Simulation summary

Calculations on Rb2In2As2O (space group C2/m, No. 12) with r2SCAN+rVV10 yield a mass density of 4.98 g/cm3, a ΔE vs. competing phases of -20 meV atom⁻¹ and a crystal binding energy relative to isolated atoms of 3.20 eV/atom.

With r²SCAN, we obtain for Ti2Ni3Be (space group P63/mmc, No. 194) a modulus of rigidity (G) of 88 GPa and a tensile modulus of 227 GPa.

With G0W0@HSE06 with spin-orbit coupling, we obtain for AgHg2AlTe4 (space group I-42m, No. 121) an E_inv (G0W0, negative for inverted bands) of 0.94 eV and a G₀W₀ margin of the topological class of 0.94 eV.

With r²SCAN, we obtain for Fe4Ni15Zn (space group P4/mmm, No. 123) a modulus of rigidity (G) of 103 GPa and a tensile modulus of 265 GPa.

Calculations on HoTiO3Cl (space group C2/m, No. 12) with HSE (remark: 4f levels left out) yield a computed band gap Eg of 4.75 eV.

With r2SCAN+rVV10, we obtain for KSn3As3 (space group Pnma, No. 62) a volume of 29.0 Å^3/atom.

Calculations on MoPt2-type VPt2 (space group Immm, No. 71) with r²SCAN yield a volume of 14.6 Å^3/atom. In experiments on VPt2 (Immm), the volume is 14.39 Å³/atom (diffraction).

With r2SCAN+U, we obtain for cobalt gallate (CoGa2O4) (space group P4122, No. 91) a volume of 10.3 Å^3/atom.